## Mg2Cu3Zn in R-3m, Cd substituting for Zn, 1 in 4
GGA-PBE results
length of lattice vector a: 5.073 Å
c: 12.41 Å
average nearest-neighbor distance at the 6-coordinate dopant site: 2.618 Å
ΔV_atom/V_atom: 2.415 %

## C15 CaPt2 in Fd-3m, Sc substituting for Ca, 1 in 8
GGA-PBE results
substitutional energy: 0.21 eV

## AlN4Sc2Y in Pmm2
PET-OMat-S (machine-learned potential) results
remark: doubtful: the cell and its end members may not have kept one structure
alloy formation enthalpy from the Pmmm parent compounds YSc3N4 and YAl3N4: 64.74 meV atom⁻¹

## ordered FeSe0.25S0.75, atomically thin sheet
WC results
remark: doubtful
E_vac − E_F: 4.60 eV

## beta-Sn3N4 in P63/m, (0001) surface, 8.6 Å film
HSEsol results
computed minimum direct energy gap: 0.972 eV
measured: bulk Sn3N4 (Fd-3m): band gap 1.6 eV (powder, soft X-ray absorption and emission spectroscopy)

## hcp Cu, (10-10) surface, 10.9-Å-thick slab
GGA-PBEsol results
density of states N(E) averaged over approximately E_F ± 0.2 eV: 0.361 states/eV per atom

## ZrO2 in P42/nmc, (100) surface, 9.0 Å film
DFT-LDA results
remark: doubtful: it includes the strain energy of another functional's geometry
surface formation energy: 1.73 J/m^2
measured: ZrO2 (tetragonal, P42/nmc): mean surface energy 0.9 J/m² (powder, nanostructure, surface enthalpy, nanocrystalline, area from XRD crystallite size, oxide melt solution calorimetry)

## HfSe2Te2Zr in P2/m
r²SCAN+rVV10 results
density of states N(E) averaged over approximately E_F ± 0.4 eV: 0.141 states/eV per atom

## PtRh in R-3m, (10-10) surface, 3.9-Å-thick slab
r²SCAN results
density of states N(E) averaged over approximately E_F ± 0.2 eV: 1.768 states/eV per atom

## GeHfO8SnZr in I-4
GGA-PBEsol results
length of lattice vector a: 4.976 Å
c: 10.53 Å

## Cs3K3Se4Zn in P63mc
rSCAN results
remark: doubtful: it includes the strain energy of another functional's geometry
alloy formation enthalpy from the P63mc parent compounds K6ZnSe4 and Cs6ZnSe4: 23.09 meV atom⁻¹

## rutile-type CoF2, (0 0 1) surface, 6.4-Å-thick slab
GGA-PBEsol results
net magnetization: 1.00 μB/atom

## MoOS in P4/nmm, atomically thin sheet, layer count 1
PBE+D3(BJ) results
cleavage energy: 0.57 J/m^2

## CdTe, (10-10) slab, film thickness ~12 Å
PBE0@PBE results
computed electronic band gap: 2.51 eV

## AlAs2Ga2P in P3m1
GGA-PBE results
length of lattice vector a: 4.006 Å
c: 9.803 Å
mass density: 4.233 g/cm3
mean nearest-neighbour (NN) spacing: 2.432 Å
minimum interatomic distance: 2.383 Å

## MgHf2O5 in Cmcm, (010) surface, 10.4 Å film
PW91 results
computed electronic band gap: 3.61 eV

## Cs4SnTe2S2 in Cmm2
GGA-PBEsol results
mass density: 4.170 g/cm3
mean nearest-neighbour (NN) spacing: 3.038 Å
length of lattice vector a: 9.910 Å
unit-cell parameter b: 10.68 Å
c: 7.297 Å
average distance from S to the nearest atom: 2.400 Å

## ordered Ge0.4Si0.6 in C2/m, point defect P_Si (next to 4 Ge), 1 in every 18 substituted
PET-OMAD-S (machine-learned potential) results
substitutional energy: 0.42 eV

## Br6CsRbSn in F-43m, (1 1 0) surface, 3.9-Å-thick slab
GGA-PBE results
mean nearest-neighbour (NN) spacing: 2.867 Å
z_max − z_min of the slab's atomic positions: 3.765 Å
minimum interatomic distance: 2.658 Å

## BC3Nb6 in C2, neutral point defect V_Nb (site 4 of 4), 30-atom simulation cell
optB88-vdW results
density of states N(E) averaged over approximately E_F ± 0.4 eV: 0.425 states/eV per atom

## Ge2W in I4/mmm, (0 0 1) surface, 16.6-Å-thick slab
GGA-PBE results
E_vac − E_F: 4.50 eV

## LaSnPb2 in P4/mmm
rSCAN results
frequency of the highest optical mode at Γ in the computed cell: 122.8 cm-1

## MoB4 in Immm, (110) surface, 5.1 Å film
PET-OMat-S (machine-learned potential) results
surface formation energy: 1.69 J/m^2

## Ca3La3Pb2 in R-3m, neutral point defect Ca_La, 32-atom simulation cell, with respect to the elemental phases
PBE+D3 results
remark: doubtful: it includes the strain energy of another functional's geometry
energy of formation: 0.21 eV